Computed values

r2SCAN predicts that Nd3CuGe2 (Pnma) (remark: 4f moments left out) has a net magnetic moment μ of 0.30 μ_B/atom.
r2SCAN+U+rVV10 gives delafossite cuprous ferrite (R-3m) a net magnetic moment μ of 0.00 μ_B/atom. In experiments on it, the saturation moment per atom is 1.25 μB (delafossite, rhombohedral, powder, in a saturating field, 8 K, pulsed-field magnetization).
r2SCAN gives CuAu6In3 (R-3) a net magnetic moment μ of 0.00 μ_B/atom.
r2SCAN predicts that rubidium indium molybdate (P-3m1) has a net magnetic moment μ of 0.00 μ_B/atom.